Simulation summary

Tersoff (force field) predicts that bromellite (BeO) (+2% uniaxial strain parallel to [11-20]) has a V/N of 8 Å^3/atom. Experimentally, unstrained BeO (P63mc) has a volume of 6.90 Å³/atom (diffraction).

optB88-vdW gives rhombohedral Zn3InAlS6 (space group R3) a hole conductivity effective mass (directional harmonic mean) of 0.657 m₀.

MACE-MPA-0 (machine-learned potential) predicts that tetragonal Na3ReO4 (space group I-42m) has a softest optical mode frequency at q = 0 (negative if unstable) of 114.4 cm⁻¹.

PBEsol predicts that tetragonal Nb2MoRu4Rh (space group P4/mmm) has a near-Fermi-level density of states (DOS, window half-width ≈ 0.2 eV) of 1.059 states/eV per atom, an isotropic shear modulus μ (Hill approximation) of 120.0 GPa, a Hill-averaged Young's modulus of 315.2 GPa, a C11 of 384.6 GPa, a C12 of 228.0 GPa and a C13 of 229.0 GPa.